Computed values

Calculations on Y2O3 (R-3) with PBEsol ΔSCF, scaled to measurement yield a predicted lowest Ce³⁺ 4f → 5d excitation energy of 2.61 eV.

With r2SCAN+U ΔSCF, scaled to measurement, we obtain for orthorhombic rubidium gadolinium mercury sulfide (RbGdHgS₃) (Cmcm, No. 63) a predicted lowest Ce³⁺ 4f → 5d excitation energy of 2.75 eV.

With r2SCAN+U ΔSCF, scaled to measurement, we obtain for rhombohedral sodium yttrium oxide (NaYO₂) (R-3m, No. 166) a predicted lowest Ce³⁺ 4f → 5d excitation energy of 2.68 eV.

Calculations on orthorhombic lithium gadolinium oxide (LiGdO₂) (Pnma, No. 62) with PBEsol ΔSCF, scaled to measurement yield a predicted lowest Ce³⁺ 4f → 5d excitation energy of 2.89 eV.

Calculations on Sr3Ga3SbSi2O14 (P321) with PBEsol ΔSCF, scaled to measurement yield a predicted lowest Ce³⁺ 4f → 5d excitation energy of 3.63 eV.

Calculations on double perovskite Ba₂LuO₆Sb with r2SCAN+U ΔSCF, scaled to measurement yield a predicted lowest Ce³⁺ 4f → 5d excitation energy of 3.20 eV.

Calculations on orthorhombic strontium magnesium hydride (SrMgH₄) (Cmc2₁, No. 36) with r2SCAN+U ΔSCF, scaled to measurement yield a predicted lowest Ce³⁺ 4f → 5d excitation energy of 2.90 eV.

With PBEsol ΔSCF, scaled to measurement, we obtain for orthorhombic strontium lanthanum scandium oxide (SrLaScO₄) (Cmc2₁, No. 36) a predicted lowest Ce³⁺ 4f → 5d excitation energy of 3.46 eV.

With r2SCAN+U ΔSCF, scaled to measurement, we obtain for tetragonal SrHfO3 (I4/mcm) a predicted lowest Ce³⁺ 4f → 5d excitation energy of 3.86 eV.

Calculations on monoclinic LaO₆SbSr₂ (P2₁/c, No. 14) with r2SCAN+U ΔSCF, scaled to measurement yield a predicted lowest Ce³⁺ 4f → 5d excitation energy of 3.00 eV.

Calculations on triclinic CCaO₃ (P-1, No. 2) with PBEsol ΔSCF, scaled to measurement yield a predicted lowest Ce³⁺ 4f → 5d excitation energy of 3.75 eV.

With r2SCAN+U ΔSCF, scaled to measurement, we obtain for orthorhombic Al₂N₂O₃SiSr (P2₁2₁2₁, No. 19) a predicted lowest Ce³⁺ 4f → 5d excitation energy of 3.69 eV.